Computed values

crystal & space group & system & functional & remark & volume [Å³/atom] & expt. \\
\hline
rhombohedral GeTe & - & at 2 GPa & GGA-PBE & - & 27 & GeTe (Fm-3m) at ambient pressure: volume = 26.81 Å³/atom (diffraction) \\
W & Im-3m & -3% biaxial strain in the (001) plane & PET-OMAD-S (machine-learned potential) & - & 15 & unstrained W (Im-3m): volume = 15.85 Å³/atom (298 K, diffraction) \\
ordered In0.5Al0.5P & #115 & -1.6% strain applied along the [110] axis & GGA-PBE & - & 23 & - \\
Al2AsInP2 & #156 & - & PET-OMat-S (machine-learned potential) & - & 24 & - \\
2H-S2Sn & #164 & -1% biaxial strain parallel to (0001) & LDA & - & 21 & - \\
BrHSr & #129 & - & rev-vdW-DF2 & - & 22 & volume = 21.99 Å³/atom (diffraction) \\
HfW3Al2C2 & P3m1 & - & PET-OMat-S (machine-learned potential) & - & 14 & - \\
Mg2O6SiTi & #146 & - & LDA & - & 9 & - \\
NbRe & Cmme & - & GGA-PBEsol & - & 16 & - \\
zinc-blende AlAs & F-43m & +1% uniaxial strain along [001] & PBE+D3 & doubtful & 23 & unstrained AlAs (F-43m): volume = 22.67 Å³/atom (diffraction) \\
Sr & Fm-3m & - & r²SCAN & - & 57 & volume = 56.32 Å³/atom (diffraction) \\
Al & Fm-3m & - & EAM (force field) & - & 17 & volume = 16.41 Å³/atom (diffraction) \\